rigid-ion Morse (force field) run on Ba2O6SnTi [Fm-3m], biaxial ε∥ = -1%, (001) plane finished: V/N = 13.3 Å³/atom
DFT-PBEsol run on MgO6Sb2 [P4_2/mnm] finished: lowest ω_opt(Γ) (< 0 if imaginary) = 109.3 cm⁻¹
DFT-PBE run on AsGaInN [P3m1] finished: cell length a = 3.807 Å, lattice constant c = 6.270 Å, calculated density = 5.769 g/cm³, average nearest-neighbor distance = 2.159 Å
DFT (r2SCAN) run on N2SZr2 [P6_3/mmc] finished: calculated E_gap = 0.90 eV [expt.: N2SZr2 (P63/mmc): optical gap 2.9 eV (film, nanostructure, 99 nm, ellipsometry)]
rSCAN run on N4NbO4Ta3 [Cm] finished: calculated smallest valence-to-conduction band gap at the same k-point = 2.525 eV
DFT-PBEsol run on cubic perovskite O3SrZr finished: V/N = 14.1 Å³/atom [expt.: O3SrZr (Pnma): volume 13.79 Å³/atom (diffraction)]
DFT-PBEsol run on Cs2P2Si [Ibam], -1.5% [010] uniaxial strain finished: longest Si–neighbour distance in the first coordination sphere = 2.279 Å, avg. transverse strain εT = 0.331 %
GLLB-SC run on CaH4ZnO4, sheet, +1% biaxial strain in its plane (remark: doubtful) finished: hole eff. mass (directional harmonic avg.) = 1.535 m_e
MACE-MPA-0 (machine-learned potential) run on In5PAs4 [I-4m2] finished: C44 = 31.94 GPa, Poisson's ratio (Hill) = 0.325, Vickers hardness predicted by an empirical model = 3.335 GPa, polycrystalline longitudinal sound velocity = 4.060 km/s, polycrystalline shear wave velocity = 2.067 km/s, θD from elastic constants = 224.3 K
PET-OMat-S (machine-learned potential) run on NZr [P6_3/mmc], in the NbN lattice finished: C44 = 154.1 GPa, Poisson's ratio (Hill) = 0.281, polycrystalline longitudinal sound velocity = 8.571 km/s, polycrystalline shear wave velocity = 4.732 km/s, θD from elastic constants = 707.4 K [expt.: unstrained NZr (Fm-3m): Poisson's ratio 0.25, Debye temperature 515 K (calorimetric)]
TPSS run on Cd4HfO8Sn [P2/m], at a pressure of 2.5 GPa (remark: doubtful) finished: hole eff. mass (directional harmonic avg.) = 2.112 m_e
vdW-DF-cx run on HfZrTiSe6, sheet (remark: doubtful: the gap is so narrow that the bands may be crossed or inverted) finished: calculated E_gap = 0.09 eV
PBE+D3 run on In2PAs [P-4m2], +2.4% biaxial strain in the (001) plane finished: V/N = 27.7 Å³/atom
HSE06@PBE run on GeSe, sheet, +1.5% uniaxial strain along a shortest lattice vector finished: calculated smallest valence-to-conduction band gap at the same k-point = 1.270 eV
DFT (LDA) run on O3-CrKS2 finished: highest spin moment of any atom = 2.925 Bohr magnetons [expt.: ordered moment 3.04 μB (powder, for Cr, neutron diffraction)]
HSE06@PBE run on Ge7Si5 [Cm], -2.4% biaxial strain in the (001) plane finished: calculated E_gap = 0.75 eV